First-principles data

- N2RuZr in R-3m: r2SCAN meta-GGA ΔHf -0.95 eV per atom
- TaW3 in P2/m: PET-MAD-S 1.6 (machine-learned potential) isotropic shear modulus μ (Hill approximation) 104.8 GPa, modulus of elasticity (Hill average) 269.8 GPa, ν_VRH 0.287, longitudinal acoustic velocity (polycrystalline average) 4.349 km/s, transverse sound velocity vt of the polycrystalline aggregate 2.377 km/s, θD^el 310.6 K
- Ba2O6TiZr in P4/mmm, initial symmetry P4/mmm: DFT (PBE) atomic volume 14.0 Å^3/atom
- HfZrN2 in P4/mmm: DFT (PBEsol) N(E) within ~0.2 eV of EF 0.308 states/eV per atom, average Fermi velocity 10.13 10⁵ m/s
- GaAlN2 in P4/mmm: HSE06@PBE computed Eg^dir 3.446 eV
- Cd2Mg2SSeTe2 in Pmm2, ε_biax = -1% in the (001) plane: DFT (PBE) computed Eg^dir 1.103 eV
- PbVO3 in P4mm: MACE-MPA-0 (machine-learned potential) lowest optical phonon frequency at Γ (imaginary shown as negative) 107.6 cm⁻¹
- O2Ti-B: DFT (PBEsol) (remark: doubtful: it includes the strain energy of another functional's geometry) ΔHf -3.10 eV per atom [observed: O2Ti (P42/mnm): formation enthalpy -943.9 kJ/mol (298 K, CODATA review of thermochemical data)]
- Mo4S3Se4Te in Cm, -1.6% uniaxial strain along [010]: r2SCAN+D3(BJ) atomic volume 19.9 Å^3/atom
- CoMn in P-6m2, uniaxial strain ε = -3% along [0001]: DFT-LDA N(E) within ~0.2 eV of EF 1.175 states/eV per atom, average Fermi velocity 3.378 10⁵ m/s, E_strained − E_unstrained 15.76 meV per atom, σ (uniaxial, tension positive) -17.47 GPa
- GeO8Si2Zr in Imm2: DFT (PBEsol) computed E_gap 2.69 eV
- Ba2FeO6V in P4/mmm: DFT-LDA computed E_gap 0.00 eV
- 21R-CSi in R3m, ε_biax = +2% in the (0001) plane: RPBE hole effective mass mh* harmonically averaged over directions 0.514 m₀ [observed: unstrained CSi (4H, P63mc): hole mass 1 m_e (300 K)]
- AlGaSe3 in C2/m: PBE+D3 computed Eg^dir 0.161 eV
- CoMnS in F-43m, 6 GPa: DFT-LDA N(E) within ~0.2 eV of EF 0.581 states/eV per atom, average Fermi velocity 2.632 10⁵ m/s, near-EF spin polarization 97.23 %, largest local spin magnetic moment μ_spin 3.015 μB
- Li2NbO6Ta in P4/m, 6 GPa: MACE-MPA-0 (machine-learned potential) atomic volume 11.3 Å^3/atom
- α-SnCN2H5I3 in Amm2: PBE+D3 atomic volume 21.0 Å^3/atom [observed: volume 21.13 Å³/atom (340 K, diffraction)]
- Ge3Si2Sn in Imm2, ε_biax = +1.2% in the (001) plane: r2SCAN meta-GGA computed Eg^dir 0.588 eV
- MgO in F-43m: HSE03 computed Eg^dir 4.956 eV [observed: MgO (magnesia, Fm-3m): band gap 7.8 eV]
- Ge2Pt6Si in P-6: DFT (PBE) N(E) within ~0.2 eV of EF 0.233 states/eV per atom
- 1T-MoS2: r2SCAN+rVV10 atomic volume 17.9 Å^3/atom [observed: MoS2 (R3m): volume 17.73 Å³/atom (diffraction)]
- B2CoFe in Pmn2_1, ε_biax = +1.5% in the (001) plane: DFT (PBE) computed E_gap 0.00 eV
- Co in Fm-3m: DFT (PBE) incompressibility 203 GPa [observed: bulk modulus 182 GPa (300 K)]
- Al5As2P3 in I-4m2: GFN1-xTB (tight binding) incompressibility 69 GPa